- LaNiO2 in P4/mmm, under 15 GPa: r²SCAN lattice parameter a 3.858 angstrom, cell length c 3.256 angstrom, D_calc 7.867 g/cm³, avg. NN distance rNN 2.078 angstrom, shortest bond length from La to its first coordination sphere 2.524 angstrom, largest La–ligand distance in the first coordination shell 2.524 angstrom; vs measured: LaNiO2 (infinite-layer tetragonal, P4/mmm) at ambient pressure: a = 3.958, c = 3.363 Å (300 K, powder XRD)
- Ga3AlSe3S in P3m1, under 1.5 GPa: HSE06+D3(BJ) calculated lowest direct band-gap energy E_dir 2.220 eV, median optical excitation energy 6.027 eV
- Sr2P2O5 in Immm: PBEsol D_calc 3.020 g/cm³, avg. NN distance rNN 1.834 angstrom, lattice parameter a 3.724 angstrom, unit-cell edge length b 5.751 angstrom, cell length c 16.29 angstrom, average distance from the P site to its 3 nearest neighbors 1.687 angstrom
- CuBiTe in C2/c: PBEsol (remark: without LO-TO splitting) highest optical phonon frequency at Γ 195 cm⁻¹
- tellurantimony (Sb2Te3): HSE06+D3 lattice parameter a 4.262 angstrom, cell length c 30.62 angstrom, D_calc 6.478 g/cm³, avg. NN distance rNN 3.015 angstrom, shortest bond length from Te to its first coordination sphere 2.981 angstrom, largest Te–ligand distance in the first coordination shell 3.148 angstrom; vs measured: a = 4.25 Å (hexagonal cell), density 6.4918 g/cm³ (powder, X-ray density, XRD Rietveld refinement)
- La2Cr3Si in P6_3/mmc, with the lattice vectors of U2Cr3Si: HSE06 electronic density of states near the Fermi level (within about 0.4 eV) 0.705 states/eV per atom
- BaCu2S4 in I41/a: PBEsol (remark: doubtful: it relaxed to a cell whose proportions differ from the given one's by over 8%) V/N 22.4 Å^3/atom
- Ga2AlB2N5 in R3m, under 6 GPa: vdW-DF3-opt2 mh* (harmonic average over directions) 0.725 mₑ
- NiCr2TiSe6 in R3: r²SCAN ΔEf -0.81 eV per atom
- N in C2/m, under 1 GPa: HSE06+BSE electron–hole binding energy of the lowest direct excitonic state 5.756 eV, spectral position of the lowest-energy bright exciton 7.562 eV, 589 nm refractive index with excitonic contributions included 1.451; vs measured: N2 (solid) at ambient pressure: refractive index 1.22 (4 K)
- BaSiO3 in P212121, +2.4% biaxial strain in the (001) plane, other dimensions held: SCAN0 calculated electronic band gap 7.14 eV
- MoRu5 in Cmmm, ε_biax = +1% in the (001) plane: r²SCAN lattice parameter a 3.850 angstrom, unit-cell edge length b 11.63 angstrom, cell length c 3.769 angstrom, D_calc 11.84 g/cm³, avg. NN distance rNN 2.676 angstrom, shortest bond length from Ru to its first coordination sphere 2.667 angstrom
- hcp Cu: PET-OMat-S (machine-learned potential) V/N 11.8 Å^3/atom; vs measured: Cu (Fm-3m): volume 11.81 Å³/atom (diffraction)
- MgHfPb2O6 in F-43m: HSE06 ΔEf -1.74 eV per atom
- CrN in P6_3/mmc, -3% [1-100] uniaxial strain: MACE-MPA-0 (machine-learned potential) V/N 8.0 Å^3/atom; vs measured: unstrained CrN (Fm-3m): volume 8.92 Å³/atom (diffraction)
- LuNb2Al4 in I4/mmm, ε_biax = +3% in the (001) plane: PET-MAD-S 1.6 (machine-learned potential) V/N 18.7 Å^3/atom
- hexagonal LiO in P6_3/mmc: GW (G0W0 from HSE06) calculated lowest direct band-gap energy E_dir 6.728 eV; vs measured: optical gap 3.0 eV (powder, 295 K, UV/Vis diffuse reflectance)
- Cs2Al2Se3S in Pm: LDA (remark: doubtful) mh* (harmonic average over directions) 2.054 mₑ
- D023 Pd3In: PET-OMat-S (machine-learned potential) V/N 16.4 Å^3/atom
- tetragonal WO3 in P4/ncc, +2.4% [100] uniaxial strain: r2SCAN-L V/N 13.9 Å^3/atom; vs measured: unstrained WO3 (P4/ncc): volume 13.74 Å³/atom (diffraction)
- Pt2In in P63/mmc, +1% biaxial strain in the (0001) plane: MACE-MPA-0 (machine-learned potential) energy relative to the unstrained structure 3.680 meV/atom, mean in-plane normal stress in the tension-positive convention 3.348 GPa
- Ca2Ni6SnC in R-3m, ε_biax = -1.2% in the (0001) plane: r²SCAN V/N 14.8 Å^3/atom
- Ca2PH in P4/nmm: r²SCAN elastic constant C33 157.1 GPa, elastic constant C44 32.41 GPa, isotropic Poisson ratio (VRH) 0.219, polycrystalline longitudinal elastic wave velocity vl 6.575 km/s, speed of sound (shear waves, polycrystal) 3.942 km/s, Debye temperature (elastic) 486.9 K
- wurtzite InAs in P6_3mc, +1% [0001] uniaxial strain: LDA energy relative to the unstrained structure 0.871 meV/atom, axial stress under uniaxial loading (tensile positive) 0.998 GPa
- MoRu2Ni in P4/mmm, +1.6% uniaxial strain along [100]: HSE06 calculated electronic band gap 0.00 eV
- Ba3SrRh2O9 in P-3m1: PBEsol net magnetization 0.27 Bohr magnetons per atom
- BaLaBiZrO6 in R3: PBEsol photon energy at which the absorption coefficient reaches 10 μm⁻¹ 3.736 eV, R at 589 nm 17.12 %, optical constant n at 589 nm 2.412, imaginary part of the refractive index at 589 nm 0.000, optical constant n at 193 nm 2.082, imaginary part of the refractive index at 193 nm 1.636
- MgHg2ZnTe4 in Pmm2, -1% [001] uniaxial strain: HSE06 largest Te–ligand distance in the first coordination shell 2.839 angstrom, strain averaged over the two transverse directions 0.386 %
- La2Pd2AlInGa4 in Pmm2: r²SCAN V/N 20.8 Å^3/atom
- W2N3Br3 in Pm: HSE06 electronic density of states near the Fermi level (within about 0.2 eV) 0.245 states/eV per atom
- Cr2B3 in Cmcm: BEEF-vdW calculated electronic band gap 0.00 eV
- LaCuAuGa2 in I-4m2: PBEsol (remark: without LO-TO splitting) highest optical phonon frequency at Γ 220 cm⁻¹